* CaAu2O4 in I41/a: DFT (PBE) cell volume per atom 13 A^3/atom; vs expt.: volume 12.86 Å³/atom (diffraction)
* Ba2Ca5Ir3N8 in P4mm: DFT (r2SCAN) maximum local moment m_max 0.33 μ_B, magnetization 0.06 T, magnitude of the spin polarisation of the Fermi-level density of states 21 %, energy of the lowest non-ferromagnetic order relative to the ferromagnetic state 73 meV per magnetic atom
* Tl2PdI4Cl2 in Pc: r2SCAN+rVV10 theoretical E_g (direct) 0.64 eV
* Ca2SiB2O7 in C2/c: DFT (r2SCAN) crystal density 3.32 g/cm³, decomposition energy (negative if stable) 29 meV/atom, cohesive energy of the solid 6.47 eV per atom
* MnO₂H in Pmn2₁, no. 31: r2SCAN+U formation enthalpy -1.7 eV per atom; vs expt.: MnO2H (monoclinic, P21/c): formation enthalpy -577 kJ/mol (298 K)
* Tl2AlCrF6 in I4/mmm: r2SCAN+U cell volume per atom 15 A^3/atom
* Mo₂BP in P6₃/mmc, no. 194: DFT (r2SCAN) G 123 GPa, Young's modulus of elasticity 316 GPa
* SnTb₂S₅ in Pbam, no. 55: hybrid DFT (HSE06) (remark: 4f levels left out) theoretical E_g (direct) 0.99 eV
* KBiF6 in Fm-3m: DFT (r2SCAN) cell volume per atom 25 A^3/atom; vs expt.: KBiF6 (P-4c2): volume 17.33 Å³/atom (diffraction)
* Fe₅Na₃O₈ in P4̄, no. 81: DFT (r2SCAN) cell volume per atom 13 A^3/atom
* NbCuSn in P63/mmc, no spin: DFT (r2SCAN) crystal density 8.95 g/cm³, cohesive energy of the solid 4.51 eV per atom, DOS(E_F) 1.00 per eV per atom
* FeLaBr in P3̄m1, no. 164, double counting: following, kelvin: 600: PBEsol+DMFT at 600 K, paramagnetic DMFT-calculated electronic gap of the paramagnet 0.0 eV, m*/m_DFT from DMFT 2.3, Sommerfeld coefficient γ per formula unit from DMFT 19.0 mJ/(mol K²), DMFT long-time local moment along one axis in the paramagnetic state, maximum over sites 1.0 μ_B, largest instantaneous local magnetic moment along one axis from DMFT 2.10 μ_B